Hf2CTe (P63/mmc) / rSCAN / volume: 17.5 Å³/atom
Nb<sub>11</sub>Mo intermetallic (Cmmm, orthorhombic) / r2SCAN / volume: 17.8 Å³/atom
AgAlGeO4 (I-4), I-4 order with 33% unlike pairs / HSE06 / volume: 14.5 Å³/atom
C7H5P (Pc), +0.5% uniaxial strain along [010] / r2SCAN+D3(BJ) / volume: 11.9 Å³/atom
Rb<sub>2</sub>Ag<sub>2</sub>HfTe<sub>4</sub> (rubidium silver hafnium telluride) (C2/m, monoclinic), +1% biaxial strain parallel to (001) / PBEsol / volume: 30.9 Å³/atom
Li<sub>2</sub>CdSi (lithium cadmium silicide) (F-43m, cubic) / r2SCAN / volume: 15.9 Å³/atom
Ge3 Mg4 Se5 Te2 (R3m, rhombohedral) / r2SCAN / volume: 22.8 Å³/atom
Au<sub>8</sub>Al intermetallic (C2/m, monoclinic) / PET-OMat-S (machine-learned potential) (remark: doubtful: it relaxed to a cell whose proportions differ from the given one's by over 8%) / volume: 17.6 Å³/atom
Ge1 Hf4 S7 Se3 (P3m1, trigonal) / r2SCAN+rVV10 / volume: 22.6 Å³/atom
ordered Mg<sub>0.5</sub>Zn<sub>0.5</sub>GaAlO<sub>4</sub> (Imm2, orthorhombic), -1% biaxial strain parallel to (001) / PBEsol / volume: 9.9 Å³/atom
Nd<sub>2</sub>Ir<sub>3</sub>RhGe<sub>4</sub> (neodymium iridium rhodium germanide) (P-4m2, tetragonal), at 5 GPa / SevenNet-l3i5 (machine-learned potential) / volume: 18.1 Å³/atom
YLu<sub>2</sub>TaO<sub>7</sub> (yttrium lutetium tantalum oxide) (Cmcm, orthorhombic) / SevenNet-0 (machine-learned potential) / volume: 12.9 Å³/atom
S2 Se1 Zn3 (P6<sub>3</sub>mc, hexagonal), at 8 GPa / PBEsol / volume: 18.5 Å³/atom
RhPtNiGa intermetallic (F-43m, cubic), +1.5% biaxial strain parallel to (110) / LDA / volume: 13.0 Å³/atom
MgPb3S4 (R-3m) / r2SCAN / volume: 24.3 Å³/atom
cubic trihafnium tetranitride (I-43d, cubic), uniaxially strained by +2.4% along [111] / PBEsol / volume: 10.6 Å³/atom; vs experiment: unstrained Hf3N4 (I-43d): volume 10.75 Å³/atom (diffraction)
Na2CuTlF6 (Fm-3m) / r2SCAN / volume: 15.5 Å³/atom
Nb<sub>8</sub>Ag intermetallic (I4/mmm, tetragonal) / r2SCAN / volume: 18.0 Å³/atom
Ir1 S1 Sb1 (P2<sub>1</sub>/c, monoclinic) / PBEsol / volume: 18.9 Å³/atom; vs experiment: Ir1 S1 Sb1 (Pca21): volume 18.23 Å³/atom (diffraction)
Ti<sub>6</sub>O (titanium oxide) (P-31m, trigonal), uniaxially strained by +1% along [0001] / PBEsol / volume: 14.9 Å³/atom; vs experiment: unstrained Ti6O (P-31m): volume 15.43 Å³/atom (diffraction)
Mo3 S7 Te1 Zr1 (Pm, monoclinic) / rev-vdW-DF2 / volume: 19.7 Å³/atom
y-YPS, +2% biaxial strain parallel to (001) / PET-OMat-S+D3(BJ) (machine-learned potential) / volume: 13.2 Å³/atom; vs experiment: unstrained Y2Si2O7 (P21/m): volume 12.79 Å³/atom (diffraction)
CsY<sub>5</sub>S<sub>8</sub> (cesium yttrium sulfide) (C2/m, monoclinic) / MACE-MPA-0 (machine-learned potential) / volume: 27.9 Å³/atom
CaGe2P2 (R-3m), -0.8% biaxial strain in the (0001) plane / r2SCAN / volume: 20.5 Å³/atom